Computed values

- CaNSr(110) surface [P2/m, No. 10], film thickness 12.6 Å: PET-OMat-S (machine-learned potential) surface energy 0.37 J/m²
- In4AlP5 [Cm], neutral P vacancy (site 2 of 5), 30-atom cell, from the pure elements: LDA (remark: doubtful: it includes the strain energy of another functional's geometry) formation energy E_f 2.62 eV
- Sr2PbO4-type Cd2O4Sn(010) surface, film thickness 5.1 Å: PBE surface energy 0.76 J/m²
- CaS [F-43m, No. 216]: PBE a 6.308 Å
- Al3CoNi2(010) surface [Cmmm, No. 65], film thickness 12.3 Å: EAM (force field) surface energy 1.07 J/m²
- layered LiNbO2, Ti-on-Nb substitution (Ti_{Nb}), biaxial ε_∥ = +1% on (0001), doping level 1/8: r2SCAN (remark: doubtful) M_tot per cell 0.360 μ_B, largest local magnetic moment (spin contribution) 0.163 μ_B
- AsGa2P(11-20) surface [P3m1, No. 156], film thickness 5.9 Å: LDA CBM depth below vacuum 4.73 eV
- As2P2Zn4Zr [P4/mmm, No. 123], Ge-on-As substitution (Ge_{As}) (8-fold site), x_Ge = 25%: LDA D(E) averaged from about 0.4 eV below to about 0.4 eV above E_F 0.210 states/eV per atom
- tetragonal zircon BiO4V [I41/amd, No. 141]: LAK mean atomic volume 14.7 Å3/atom [expt.: volume = 14.63 Å³/atom (diffraction)]
- Br4CdCl2Ge, 2D slab: r2SCAN IP 7.42 eV
- SrCaH4, (010) film, about 14 Å thick (on the ordered crystal's own axes), with F for the outermost H: HSE06 theoretical E_g (direct) 3.462 eV
- NZr(10-10) surface [P63/mmc, No. 194], film thickness 10.9 Å: optB86b-vdW work function Φ 3.65 eV [expt.: NZr (Fm-3m): work function = 3.9 eV]
- antifluorite Mg2Sn(111) surface [Fm-3m, No. 225], film thickness 11.7 Å: PET-OMat-S (machine-learned potential) surface energy 0.43 J/m²
- AgW2(11-20) surface [P-3m1, No. 164], film thickness 11.6 Å: r2SCAN (remark: doubtful: it includes the strain energy of another functional's geometry) surface energy 2.41 J/m²
- NiZnAl4 [I422], (100) surface, 9.1 Å film: r2SCAN average nearest-neighbour interatomic distance 2.416 Å, height difference between the highest and lowest nuclei in the film 7.469 Å, separation of the closest pair of atoms 2.366 Å
- CdS2Zn [P-4m2, No. 115], neutral S vacancy defect (Vac_{S}), 32 atoms per supercell: r2SCAN mean outward displacement of first-shell atoms from the defect site -0.125 Å, largest displacement of a host atom 0.657 Å
- BN(110) surface [F-43m, No. 216], film thickness 9.0 Å: PBE average nearest-neighbour interatomic distance 1.525 Å, height difference between the highest and lowest nuclei in the film 7.673 Å, separation of the closest pair of atoms 1.458 Å
- IrMn(110) surface [P4/mmm, No. 123], film thickness 3.7 Å: LDA net magnetic moment μ 1.56 Bohr magnetons per atom
- C2NNbZr2 [P-3m1, No. 164], Mo-on-Nb substitution (Mo_{Nb}), 1 in every 4 substituted: r²SCAN+SOC D(E) averaged from about 0.4 eV below to about 0.4 eV above E_F 0.237 states/eV per atom
- Hf2S3Se [Cm, No. 8], 2D slab, thickness of 2 layers: rVV10 IP 6.04 eV
- zincblende CSi, B-on-C substitution (B_{C}), 1 in every 27 substituted: vdW-DF-C09 (remark: doubtful: it includes the strain energy of another functional's geometry) substitution energy E_sub 2.24 eV
- WC-type NTa: RPBE D(E) averaged from about 0.4 eV below to about 0.4 eV above E_F 0.052 states/eV per atom
- tetragonal S2Si(110) surface [I-42d, No. 122], film thickness 9.7 Å: HSEsol CBM depth below vacuum 4.04 eV
- CoSb3 [Im-3], Ni substituting for Co, 25% Ni: PBE a 9.147 Å, avg. dopant–NN distance (6 neighbors) 2.579 Å, volume change per atom 1.201 %